Simulation summary

* Sr2CuCrO3S (P4/nmm), (100) surface plane, 5.8 Å film: DFT-PBEsol magnetic moment 0.38 μB/atom
* β-tungsten diphosphide, lithium replacing tungsten (LiW), 1 in 12: DFT (r2SCAN) lattice constant a 3.171 Å, lattice constant b 11.23 Å, lattice constant c 4.999 Å, mean distance from the doped site to its 7 nearest neighbours 2.532 Å, change in volume per atom 0.364 %
* Ag8Sn (I4/mmm): DFT-PBEsol highest zone-centre vibration of the computed cell 149.5 cm⁻¹
* MgCr3VS8 (R3m), lead replacing chromium (Pb_Cr), 1 in 6: DFT-PBEsol substitution energy 1.72 eV
* PtPd3Bi8 (R-3): rev-vdW-DF2 density of states within about 0.4 eV of the Fermi level 0.440 states/eV per atom
* Ba3ScTi2O9 (P-3m1), neutral nitrogen at an interstitial site (N_i), 30-atom cell, from the pure elements: DFT (LDA) (remark: doubtful: it includes the strain energy of another functional's geometry) formation energy 1.03 eV
* Mg2Pd9Au (P4/mmm), neutral Au-on-Mg antisite, 24-atom cell, from the pure elements: DFT (r2SCAN) formation energy 1.52 eV
* Na2LiTlCl6 (R3), Pb substituting for Na (site 1 of 2), 1 in 6: HISS calculated widest gap near the Fermi level 1.927 eV, calculated gap between filled and empty levels 1.294 eV, net spin moment of the cell 1 μB, largest spin moment on one atom 0.357 μB
* Ti3Ta2Ru4Co (P4mm), (110) surface plane, 4.3 Å film: hybrid DFT (HSE06) calculated band gap 0.00 eV
* CdClI, free-standing 2D crystal: HISS calculated widest gap near the Fermi level 4.407 eV, calculated gap between filled and empty levels 4.407 eV
* B1 zirconium nitride, ruthenium replacing zirconium (RuZr), 12.5% Ru: DFT (r2SCAN) lattice constant a 4.600 Å, mean distance from the doped site to its 6 nearest neighbours 2.394 Å, change in volume per atom 0.882 %
* LaFeCN (P4/nmm), cobalt replacing iron (CoFe), 1 in 8: hybrid DFT (HSE06) density of states within about 0.4 eV of the Fermi level 0.103 states/eV per atom
* RuIrO4 (Cmmm): DFT (r2SCAN) formation energy -1.09 eV/atom
* SrPbTi6O14 (Pm): GW (G0W0@HSE06) median energy of the optical transitions 8.816 eV
* Na2US3 (C2/m), (010) surface, 11.9 Å film: DFT-PBEsol largest spin moment on one atom 1.889 μB
* HgZn2Te3 (I-4m2): Stillinger-Weber (force field) (remark: without LO-TO splitting) highest zone-center phonon 270 cm-1
* Hf2Rh2Au (P4/mbm), (101) surface plane, 10.3 Å film: optB86b-vdW (remark: doubtful) density of states within about 0.2 eV of the Fermi level 0.640 states/eV per atom
* Sr2Ti2AsSbOF2 (I4mm), (100) surface plane, 6.1 Å film: hybrid DFT (HSE06) work function 2.91 eV
* Ca2Cu2AsSb (P-6m2), (11-20) surface plane, 4.3 Å film: DFT (r2SCAN) mean distance to the nearest neighbour 2.548 Å, distance between the film's outermost nuclei 2.695 Å, shortest distance between two atoms 2.335 Å
* CeTe2 (cerium ditelluride) (P4/nmm): PBEsol+SOC largest spin moment on one atom 0.745 μB, largest orbital moment on one atom, in size 1.044 μB [experiment: ordered moment 0.98 μB (for Ce, neutron powder diffraction)]
* CoAsO4 (Imma), (110) surface plane, 6.0 Å film: DFT (r2SCAN) surface energy 1.09 J/m2
* MgTaPt2, film with its surfaces parallel to the (110) planes, about 12 Å thick, with Zn for the outermost Mg: hybrid DFT (HSE06) density of states within about 0.2 eV of the Fermi level 0.470 states/eV per atom
* Ta4Nb5W (Amm2): PET-MAD-S 1.6 (machine-learned potential) bulk modulus 126 GPa
* Mg2MnI6, neutral magnesium monovacancy (VMg) in a sheet, 36-atom cell: hybrid DFT (HSE06) electron affinity 6.34 eV